Calculated properties

formula; space group; method; volume [Å3/atom]; observed
Hf₂SiAs₃; #115; r2SCAN meta-GGA; 18.1; -
wurtz-stannite Li₂CdSiS₄; -; r2SCAN meta-GGA; 20.6; -
ZnSn₃O₇; #2; r2SCAN meta-GGA; 11.9; -
sodium metasilicate (Na₂SiO₃); #36; r2SCAN meta-GGA; 12.7; volume 12.58 Å³/atom (diffraction)
Ti₁₈Al₅Sn₇N₉; #1; r2SCAN meta-GGA; 14.4; -
CaPt₂As; #62; r2SCAN+rVV10; 18.3; -
Zr₂Cu₂As₃; #166; r2SCAN meta-GGA; 18.1; -
Ti₂Al₂N; #164; DFT (PBEsol); 13.5; -
CsRbBa₃RhTa₃O₁₃; #63; r2SCAN+rVV10; 14.6; -
Li₁₂Ge₂S₅; #166; r2SCANh; 15.9; -
Mg₅In₂Ga₄O₈(PO₄)₄; #12; r2SCAN meta-GGA; 10.6; -
Ta₆Ir₂Pt₅Sn₇; #1; r2SCAN meta-GGA; 21.0; -
YPt₃Be₂; #191; DFT (PBEsol); 14.7; -
LiSbTe2; R-3m; r2SCAN+rVV10; 28.1; -
Nb₁₆InPbSi₆C₈; #174; r2SCAN meta-GGA; 14.5; -
Ti2Nb3N6; P63/mcm; r2SCAN meta-GGA; 10.7; -